We ran PBEsol+DMFT on magnesium copper oxide (Mg3Cu2O5) (Immm) and found that its calculated energy band gap is 0.39 eV.
When TaAsTe (Immm) is calculated with PET-MAD-S 1.6 (machine-learned potential), the compression modulus is 96 GPa.
We ran AM05+SOC on intermetallic Ir2Cu3Al3 (P3m1) ((0001) biaxial strain, ε = +0.5%) and found that its DOS within ~0.2 eV of E_F is 0.332 states/eV per atom.
We ran PET-OMat-S (machine-learned potential) on intermetallic Mo3Nb (Cmcm) (remark: without LO-TO splitting) and found that its maximum zone-center phonon frequency (no LO-TO splitting) is 260 1/cm.
We ran BEEF-vdW on cesium lanthanum ruthenium oxide (Cs2LaRuO6) (Fm-3m) and found that its mean atomic volume is 16.9 Å^3/atom.
We ran DFT-r2SCAN on intermetallic Y6AgIn5 (Cmmm) (-0.8% uniaxial deformation along [001]) and found that its unit cell dimension a is 5.321 Å, its b-axis length is 15.98 Å, its unit-cell edge length c is 7.369 Å, its ρ_calc is 6.444 g/cm^3, its mean nearest-neighbor separation is 3.202 Å and its shortest center-to-vertex distance in the Y coordination polyhedron is 3.177 Å.
We ran HSEsol on Sr3MoO6 (C2/m) and found that its calculated energy band gap is 3.52 eV.
We ran r2SCAN+rVV10 on hexagonal Cr2N and found that its mean atomic volume is 9.4 Å^3/atom. Experimentally, it has a volume of 9.97 Å³/atom (diffraction).
We ran r2SCAN+SOC on Fr4MgP2 (R-3m) and found that its formation energy from the elements is -0.40 eV/atom.
We ran MACE-MPA-0 (machine-learned potential) on SrScFe4Ge4 (C2/m) and found that its mean atomic volume is 16.4 Å^3/atom.
We ran DFT-r2SCAN on palladium silver antimonide (Pd2AgSb) (P4/mmm) and found that its formation energy from the elements is -0.25 eV/atom.
We ran DFT-HSE06 on SrAg2SnS4 (I222) and found that its mean atomic volume is 24.3 Å^3/atom.
We ran DFT-HSE06 on cadmium oxide (CdO) (P3m1) and found that its onset of the high-absorption region (α ≥ 10/μm) is 1.447 eV, its reflectivity at 589 nm is 15.32 %, its refractive index at 589 nm is 2.077, its optical constant k at λ = 589 nm is 0.586, its refractive index at 193 nm is 1.818 and its optical constant k at λ = 193 nm is 0.597. When CdO (monteponite (halite type), Fm-3m) is measured, the refractive index is 2.49 (at 589 nm).
We ran MN12-SX on Cr2Ru (Fd-3m) and found that its DOS within ~0.2 eV of E_F is 0.670 states/eV per atom.
We ran DFT-HSE06 on tin zinc telluride (SnZnTe2) (P63mc) and found that its average electron effective mass is 0.28 m₀.
We ran EAM (force field) on Au3Cu (Pm-3m) (+2% biaxial strain in the (110) plane, other dimensions held) and found that its ΔE vs. the undeformed cell is 14.71 meV/atom and its direction-averaged in-plane stress σ_ip (positive for tension) is 6.942 GPa.